Simulation summary

| compound | symmetry | case | functional | remark | result | observed |
|---|---|---|---|---|---|---|
| HfZr3N4 | C2/m | - | PET-OMat-S (machine-learned potential) | - | ΔHf -1.8 eV per atom | - |
| Ca3AsSb | Pmm2 | +1% biaxial strain in the (001) plane | DFT-PBE | - | longest As–neighbour distance in the first coordination sphere 3.048 Å; out-of-plane strain normal to (001) -0.637 % | - |
| tetragonal Ba2SbI | P4/mmm | (001)-plane biaxial strain: +1.6% | PET-OMAD-S (machine-learned potential) | without LO-TO splitting | highest phonon wavenumber at q = 0 (without LO–TO splitting) 113 1/cm | - |
| trigonal Hg4SSeTe2 | P3m1 | - | PET-OMAD-S (machine-learned potential) | without LO-TO splitting | highest phonon wavenumber at q = 0 (without LO–TO splitting) 251 1/cm | - |
| cubic cesium hexaiodotellurate(IV) (Cs2TeI6) | Fm-3m | [110]–[001] shear strain: +3.6% | PET-OMat-S (machine-learned potential) | - | E_strained − E_unstrained 1.170 meV/atom; shear stress 0.189 GPa | - |
| tetragonal MnFe2Co2Ni7 | P-4m2 | - | vdW-DF-cx | - | density of states N(E) averaged over approximately EF ± 0.4 eV 0.910 states/eV per atom; degree of spin polarisation around EF -26.96 %; highest spin magnetic moment among all atomic sites 3.015 μ_B | - |
| monoclinic HfTi3O8 | C2/m | uniaxial strain ε = +0.75% along [001] | DFT (r2SCAN) | doubtful | average electron effective mass 0.99 mₑ | - |
| TaSn | P-3m1 | - | DFT-PBE | - | ρ 10.03 g/cm³; avg. NN distance rNN 2.778 Å; lattice parameter a 4.437 Å; lattice parameter c 5.820 Å; average distance from the Ta site to its 4 nearest neighbors 2.860 Å | - |
| tetragonal Li2MgZrO4 | I-4m2 | +1.6% uniaxial deformation along [001], cell otherwise fixed | optB86b-vdW | - | E_strained − E_unstrained 0.628 meV/atom; stress along the uniaxial loading direction (positive for tension) 1.851 GPa | - |
| rhombohedral HAsTe3 | R-3 | - | DFT (LDA) | - | wavenumber of the lowest-lying optical phonon at the Brillouin zone centre (negative if imaginary) -688.6 1/cm | - |
| tetragonal PbSn | I-4m2 | - | PET-MAD-S 1.6 (machine-learned potential) | without LO-TO splitting | highest phonon wavenumber at q = 0 (without LO–TO splitting) 93 1/cm | - |
| cubic zirconium(IV) silicate (ZrSiO4) | F-43m | - | MACE-MPA-0 (machine-learned potential) | - | V/N 24 A^3/atom | ZrSiO4 (I41/amd): volume = 10.90 Å³/atom (diffraction) |